Computed values

| crystal | symmetry | case | functional | volume [Å³/atom] | observed |
|---|---|---|---|---|---|
| titania-II | - | - | mBEEF | 10.2 | TiO2 (P42/mnm): volume 10.39 Å³/atom (300 K, diffraction) |
| 4H-silicon carbide | P63mc | biaxially strained by -1.5% in the (11-20) plane | GFN1-xTB (tight binding) | 11.1 | unstrained SiC (24-layer polytype, R3m): volume 10.37 Å³/atom (diffraction) |